DFT results

Within HSE12, cubic Mg3Y (Pm-3m) is found to have a computed energy band gap of 0.00 eV.

B5N2As3 (R3m) (at 3 GPa) was studied in HSE06 (remark: doubtful), where its computed minimum direct band gap equals 0.426 eV.

Within SevenNet-0 (machine-learned potential), monoclinic Mg2La2Ag3AuGa2 (C2) is found to have a bulk elastic modulus of 57 GPa.

tetragonal ZnSc3Ru2 (P4/mmm) was studied in r2SCAN, where its near-Fermi-level density of states (DOS, window half-width ≈ 0.2 eV) equals 0.603 states/eV per atom, its orientationally averaged unscreened plasma frequency equals 5.776 eV, its ħω_p,ab equals 5.703 eV, its Drude plasma energy ħω_p along the c axis equals 5.920 eV, its ρ0λ averaged over transport directions equals 9.081 10⁻¹⁶ Ω m² and its ρλ figure of merit for basal-plane transport equals 8.850 10⁻¹⁶ Ω m².

Within Hartree-Fock, rhombohedral Be2CdZn2S5 (R3m) (under 4 GPa pressure) is found to have a computed minimum direct band gap of 9.884 eV.

BeCu2SnSeS3 (P1) was studied in PBEsol, where its directionally averaged hole effective mass (harmonic mean) equals 0.271 mₑ, its G_VRH equals 34.58 GPa, its Young's modulus E in the Hill approximation equals 90.80 GPa, its frequency of the highest optical mode at Γ in the computed cell equals 518.0 cm⁻¹, its mixing energy relative to BeCu2SnSe4 and BeCu2SnS4 in the I-4 structure equals 3.597 meV per atom and its VRH Poisson's ratio equals 0.313.

Within r2SCAN, half-Heusler ScAuSn (F-43m) is found to have a lattice parameter a of 6.469 Å, a crystal density of 8.847 g/cm³ and an average nearest-neighbor distance ⟨dNN⟩ of 2.801 Å. In the lab, it shows a = 6.419 Å (diffraction).

Within mBEEF, trigonal SnSi6C (P3m1) (under 10 GPa pressure) is found to have a volume of 17.4 Å³ per atom.